DFT results

With WC, we obtain for Lu2N (P-3m1) a calculated band gap of 0.0 eV. Calculations on Mg2CuGaSe4 (I-42m) with HSE06 yield a calculated band gap of 2.2 eV. With revTPSS, we obtain for BeB2C2 (Pnnm) a mean atomic volume of 7 Å³ per atom. With r2SCAN+SOC, we obtain for LuScSe2 (R3m) a mean atomic volume of 21 Å³ per atom. With r2SCAN, we obtain for YIrZn (Cmcm) a resistivity ρ at 300 K of 30 μΩ-cm. With vdW-DF2, we obtain for CdPb3S2Se2 (Pmm2) (on the lattice of MgPb3S2Se2) (remark: doubtful: the gap is so narrow that the bands may be crossed or inverted) a calculated smallest valence-to-conduction band gap at the same k-point of 0.605 eV. With rVV10, we obtain for SrPb3O4 (I4mm) a direction-averaged hole mass m_h (harmonic mean) of 1.594 m₀ and a highest Γ-point phonon frequency of the simulation cell of 435.5 cm^-1. With PBEsol, we obtain for Fr2KYBr6 (Fm-3m) a lowest optical phonon frequency at Γ (imaginary shown as negative) of -26.92 cm^-1, a direction-averaged optical dielectric constant of 3.030, an orientationally averaged refractive index in the long-wavelength limit of 1.741 and a linear birefringence (e-ray index minus o-ray index) of 0.000. With HSE06, we obtain for TaHfInC (P-3m1) an E_f of -0.7 eV/atom. Calculations on ZrW2MoSi8 (Pmmm) with r2SCAN yield an EPC constant λ of 0.216 and an electron mean free path at room temperature of 14.02 nm. With LDA, we obtain for NaSnI3 (Cmc2_1) a direction-averaged hole mass m_h (harmonic mean) of 0.813 m₀. Calculations on Pb2Zn3S2Te3 (R3m) with LDA yield a direction-averaged hole mass m_h (harmonic mean) of 0.326 m₀. With r2SCAN, we obtain for ordered Mg0.4Cd0.2Zn0.4S (I-4m2) ((001) in-plane biaxial strain of +3%, no out-of-plane cell relaxation) a calculated smallest valence-to-conduction band gap at the same k-point of 2.577 eV. Calculations on ordered CdS0.2Te0.8 (I-4m2) with PBEsol yield a lowest optical phonon frequency at Γ (imaginary shown as negative) of 29.11 cm^-1, a mean κ_lat (T = 300 K) of 3.683 W/mK, a κ_L perpendicular to c at room temperature of 4.077 W/mK and a directionally averaged lattice thermal conductivity at room temperature without isotope scattering of 3.729 W/mK. Calculations on Al3BN2P2 (P3m1) with r2SCAN yield a N(E) within ~0.2 eV of E_F of 0.035 states/eV per atom. Calculations on BaMgOPo (P63mc) (+1% biaxial strain in the (0001) plane) with PET-MAD-S 1.6 (machine-learned potential) yield an energy difference ΔE with respect to the unstrained lattice of 1.515 meV/atom and a mean biaxial stress (tension positive) of 0.867 GPa. Calculations on Au3SiF7 (Cm) with GW (G0W0@r2SCAN) yield a calculated smallest valence-to-conduction band gap at the same k-point of 2.889 eV. With PET-MAD-S 1.6 (machine-learned potential), we obtain for Ag7AuSn2Sb2 (Fmm2) an arithmetic mean of the Voigt and Reuss shear moduli of 13.38 GPa, a Hill-averaged Young's modulus of 37.90 GPa, a highest Γ-point phonon frequency of the simulation cell of 145.2 cm^-1, an alloy formation enthalpy from the P4mm parent compounds Ag4SnSb and Au4SnSb of 1.496 meV/atom, a polycrystalline Poisson's ratio ν (Hill average) of 0.416 and a polycrystalline P-wave velocity of 3.126 km s⁻¹. Calculations on LaScS2 (P4/mmm) with MACE-MPA-0 (machine-learned potential) yield a mean atomic volume of 22 Å³ per atom. Calculations on BaSrLaRuO6 (R3) (uniaxial [11-20] strain of +3%) with PBEsol+SOC (remark: not the ground state) yield a magnetic moment of 0.3 μB/atom. With HSE06, we obtain for CaCdOS (P6_3mc) a Debye temperature from elastic constants of 333.7 K. Calculations on Rb2PdF3Cl (Amm2) with HISS yield a calculated band gap of 4.8 eV. As measured, GaPO4 (C2221) has a volume of 13.89 Å³/atom (diffraction). With HSE06, we obtain for alpha-cristobalite gallium phosphate a mean atomic volume of 15 Å³ per atom. Calculations on K2HgTe (Fm-3m) with PBEsol yield a mean atomic volume of 34 Å³ per atom.